First-principles data

With DFT-r2SCAN, we obtain for ScTi8B18 (P6/mmm) a G of 267 GPa and a modulus of elasticity in tension of 592 GPa.
Calculations on SrNbO3 (Cmcm) with DFT-r2SCAN yield a volume of 13.4 A^3/atom. Measurements on SrNbO3 (Pnma) find a volume of 13.07 Å³/atom (diffraction).
Calculations on Rb2TlPt3Ir3B7N7Te12 (P3) with r2SCAN+rVV10 yield a net spin moment of 0.00 μB/atom.
With r2SCAN+rVV10, we obtain for ZnBe3Te4 (P63mc) a density of 5.24 g/cm^3, a formation energy with respect to competing phases of 16 meV per atom and a cohesion energy of 3.37 eV per atom.
Calculations on CaFe2(PO4)2(OH) (Pbam) with r2SCAN+U yield a density of 3.59 g/cm^3 and a formation energy with respect to competing phases of -5 meV per atom. In the lab, it shows a density of 3.615 g/cm³ (melonjosephite, X-ray cell).
With DFT-HSE06, we obtain for BeTh4Zr2Cl12 (P-1) a theoretical band-gap energy of 1.22 eV.
Calculations on Ag15Pt2Ir15S32 (P2/m) with DFT-r2SCAN yield a B0 of 109 GPa.
Calculations on CoAu3Sb8 (R-3) with DFT-r2SCAN yield a formation energy from the elements of -0.07 eV per atom.